Cs3Rb3Cl3IBr2 (Cmm2, orthorhombic) | DFT (PBEsol) | volume: 35.1 Å³ per atom
3R-GaSe, neutral Ga vacancy defect (Vac_{Ga}) (site 2 of 2), 28-atom supercell at -1.5% (0001) epitaxial strain | DFT-LDA | computed widest gap near the Fermi level: 1.127 eV | computed gap between filled and empty levels: 0.000 eV [measured: undoped GaSe (R3m): band gap 2.01 eV (295 K, photoluminescence peak)]
PdRu3 (111) surface (Pm-3m, cubic), 4.4 Å thick | DFT (PBEsol) | surface energy: 2.29 J/m²
MnP-type PdSi (001) surface (Pnma, orthorhombic), 15.4 Å thick | DFT (PBE) | mean distance to the nearest neighbour: 2.447 Å | distance between the film's outermost nuclei: 14.32 Å | shortest distance between two atoms: 2.422 Å
BiSbS3, neutral Sb-on-S antisite defect (Sb_{S}) (next to 1 Bi and 2 Sb) in a sheet, supercell size: 20 atoms | HSE06 hybrid DFT (remark: doubtful) | ionization potential: 6.22 eV
LuTe2 (P4/nmm, tetragonal), neutral native Lu interstitial (Lu_{i}), 24-atom cell, Te-rich growth conditions | PET-OMat-S (machine-learned potential) | defect formation energy: 4.91 eV
ordered Sn0.5Ge0.5O2 (001) surface (P-42_1m, tetragonal), 18.3 Å thick | DFT (PBEsol) | electron affinity: 5.73 eV
Al3BP4 (P-43m, cubic) | DFT (PBEsol) (remark: doubtful) | mean electronic relative permittivity: 9.594 | long-wavelength refractive index (mean over directions): 3.097
WGeSi (I4mm, tetragonal), neutral Ge-on-W antisite defect (Ge_{W}), supercell size: 27 atoms | DFT (PBEsol) | mean outward shift of the defect site's first shell of neighbours: 0.056 Å | largest shift of a host atom: 0.071 Å
BiSbSeTe2 (P2/m), sheet, 2 layers | PBE+D3(BJ) | mean electron mass: 0.08 electron masses
CuTaS3 (Pnma, orthorhombic), W substituting for Ta (W_{Ta}), 1-in-8 replacement | MACE-MPA-0+D3(BJ) (machine-learned potential) | substitution energy: 1.84 eV
GeBiSbTe4 (R3m, rhombohedral), free-standing 2D crystal, 2-layer | DFT-LDA (remark: doubtful) | ionization potential: 5.38 eV
2H-TaS2, free-standing 2D crystal, 4-layer | PBE+D3(BJ) | work function: 5.96 eV [measured: TaS2 (P63/mmc): work function 5.6 eV]
CrCl3 (C2/m) | HSE03 | computed band gap: 3.50 eV [measured: optical gap 3.1 eV (monoclinic layered, optical transmission)]
PbFCl (P63/mmc) | r2SCAN meta-GGA | volume: 21.1 Å³ per atom [measured: PbFCl (P4/nmm): volume 20.40 Å³/atom (diffraction)]
YNi2Si2 (I4/mmm), (100) surface, 7.9 Å film | DFT (PBEsol) | work function: 4.25 eV